DFT results

r2SCAN gives the cesium lithium thorium oxide Cs2Li2ThO4 in C2/m, #12 a static dielectric constant of 13.9.

vdW-DF-C09 predicts that D019 MoCo3 in P63/mmc, #194 (remark: doubtful: it includes the strain energy of another functional's geometry) has a formation energy of -0.12 eV/atom. Measurements on it find a formation enthalpy of -21.2 kJ/mol (298 K, solid-electrolyte emf data).

r2SCANh gives the iron bromide FeBr4 in Cmmm, #65 a net magnetic moment of 0.00 μB/atom.

PET-MAD-S 1.6 (machine-learned potential) predicts that the tantalum niobium titanium nitride TaNb2TiN4 in P3m1, #156 has a lowest optical phonon at the zone centre (negative if imaginary) of 111.4 cm⁻¹.